Measurements on undoped Cu2ZnGeS4 (orthorhombic, Pmn21) find a band gap of 2.1 eV.
Q: What does hybrid DFT (HSE06) give for the In_Ge defect in wurtzite-stannite Cu₂ZnGeS₄ [Pmn2₁, #31] (1 in 4)?
A: The calculated maximum gap around the Fermi energy is 1.727 eV and the calculated HOMO-LUMO gap is 0.000 eV.

Task: estimate the optB86b-vdW result for Cu substituting for Fe in FeSi2 [P4/mmm] (1 in 8).
Answer: density of electronic states g(E) within roughly 0.4 eV on either side of the Fermi level 0.396 states/eV per atom, spin polarization near EF 17.76 %, total spin moment per cell 1.623 Bohr magnetons and highest spin moment of any atom 0.323 Bohr magnetons

Q: What does optPBE-vdW give for Ta2Pt2SiGe [Pmn21] (remark: doubtful: it includes the strain energy of another functional's geometry)?
A: The E_mix (ref. TaPtSi and TaPtGe, both Pnma) is 2.583 meV per atom.

Task: estimate the DFT (r2SCAN) result for Cs₈S₂TeSe [C2/m, #12].
Answer: mean interatomic distance between selenium and its 8 nearest neighbouring atoms 3.652 angstrom and mean interatomic distance between tellurium and its 8 nearest neighbouring atoms 3.793 angstrom

Task: estimate the hybrid DFT (HSE06) result for Mg4Te3S [Cm].
Answer: G_Hill 14.47 GPa, Young's modulus E in the Hill approximation 38.80 GPa, E_mix (ref. MgTe and MgS, both P63mc) 41.10 meV per atom, Poisson's ratio (Hill) 0.341, longitudinal acoustic velocity (polycrystalline average) 4.149 km/s and S-wave velocity of the polycrystalline material 2.038 km/s

Task: estimate the MACE-MPA-0 (machine-learned potential) result for the Pb_Sn defect in SrSnO₃ [R-3c, #167] (1 in 8).
Answer: substitution energy 2.6 eV

Task: estimate the DFT (PBEsol) result for the (110) surface of PtPd₈As₂ [C2/m, #12] (3.8 Å film).
Answer: work function Φ 4.8 eV

In the lab, SrRu2O6 (P-31m) shows a band gap of 0.4 eV (single crystal, 10 K, Ru L3 RIXS).
Q: What does AM05 give for SrRu₂O₆ [P-31m, #162]?
A: The calculated energy gap is 0.0 eV.